Lattice constant c, by material and method

W2FeB2 (P4/mbm). In the lab it is 3.162 Å (U3Si2 type, high-temperature phase). Calculations give 3.18 Å with DFT (PBE), 3.153 Å with DFT (r2SCAN) and 3.157 Å with DFT (PBEsol).

CaZn2N2 (P-3m1). In the lab it is 6.01 Å (powder X-ray diffraction). Calculations give 5.981 Å with hybrid DFT (HSE06), 5.977 Å with DFT (r2SCAN) and 6.043 Å with DFT (PBE).

CaNi4B (P6/mmm). Experiment gives 6.844 Å (diffraction). Calculations give 6.777 Å with DFT (r2SCAN) and 6.839 Å with DFT (PBE).

Zn2In2S5 (P63mc). In the lab it is 30.85 Å (hexagonal, polytype II_a). Calculations give 30.25 Å with PBE+D3(BJ).

PdF3 (P321). In the lab it is 7.08 Å (diffraction). Calculations give 7.091 Å with DFT (PBEsol) and 7.033 Å with DFT (r2SCAN).

MoSi2-type Ti2Zn (I4/mmm). Experiment gives 10.678 Å (C11_b (MoSi2 type)). Calculations give 10.83 Å with DFT (PBE), 10.56 Å with DFT (r2SCAN) and 10.69 Å with DFT (PBEsol).

FeTe (P63/mmc). Experiment gives 5.651 Å (NiAs type, 298 K) and 5.65 Å (NiAs type, composition may deviate from nominal). Calculations give 5.097 Å with DFT (r2SCAN).

chalcopyrite AgGaSe2 (I-42d). In the lab it is 10.886 Å (chalcopyrite), 10.87 Å (experiment) and 10.9 Å (chalcopyrite, 298 K). Calculations give 11.05 Å with PBE0, 11.11 Å with DFT (PBEsol) and 11.06 Å with hybrid DFT (HSE06).

w-BN (P63mc). In the lab it is 4.213 Å (w-BN, 298 K, X-ray structural analysis), 4.215 Å (wurtzite (B4), X-ray powder diffraction), 6.661 Å (hexagonal) and 4.23 Å (wurtzite). Calculations give 4.224 Å with DFT (PBE), 4.181 Å with DFT (LDA) and 4.205 Å with DFT (PBEsol).

Nd2O3 (P-3m1). Experiment gives 5.991 Å (hexagonal La2O3 type, 299 K) and 6.01 Å (La2O3 type (D5_2), high-temperature form). Calculations give 5.917 Å with DFT (PBEsol).

Hf5CuSn3 (P63/mcm). Experiment gives 5.815 Å (X-ray powder diffraction). Calculations give 5.751 Å with DFT (PBEsol).

DyRu2Si2 (I4/mmm). Experiment gives 9.4 Å (diffraction). Calculations give 9.512 Å with DFT (PBEsol).

La2Ag2Ti3O10 (I4/mmm). Experiment gives 28.884 Å (diffraction). Calculations give 27.84 Å with DFT (LDA).

melilite-type Ca2ZnGe2O7. Experiment gives 5.186 Å (melilite type, high-temperature polymorph, average structure of incommensurate phase). Calculations give 5.166 Å with DFT (r2SCAN).

Co4Ta4Si7 (I4/mmm). Experiment gives 4.962 Å (Co4Zr4Ge7 type). Calculations give 4.97 Å with DFT (PBE).

D024 ZrPt3. In the lab it is 9.235 Å (DO24) and 9.225 Å (TiNi3 type (D0_24)). Calculations give 9.296 Å with DFT (r2SCAN).